Simulation summary

Formula & Space group & Case & Functional & Computed band gap [eV] & experimental value \\
\hline
IrBiAs & P2$_1$/c, monoclinic & - & GW (G0W0 from HSE06) & 0.3 & - \\
zircon lutetium vanadate & - & at the r2SCAN geometry & G0W0 from r2SCAN & 4.9 & band gap = 3.8 eV (single crystal) \\
α-vanadia & - & structure relaxed with r2SCAN+rVV10 & G0W0 from HSE06 & 3.5 & optical gap = 2.24 eV (orthorhombic layered (Pmmn), optical transmission) \\
Li$_8$CeO$_6$ & R-3, rhombohedral & - & GW (G0W0 from r2SCAN) & 5.3 & - \\
caesium metavanadate (CsVO$_3$) & Pbcm, orthorhombic & at the r2SCAN geometry & G0W0 from HSE06 & 5.8 & optical gap = 3.37 eV (powder, indirect, Tauc plot) \\
orthorhombic CZSiS & - & at the r2SCAN geometry & G0W0 from HSE06 & 3.1 & band gap = 3.04 eV (orthorhombic, wurtzite-derived) \\
Ba$_6$P$_3$Cl$_2$ & C2/m, monoclinic & - & hybrid DFT (HSE06) & 0.8 & - \\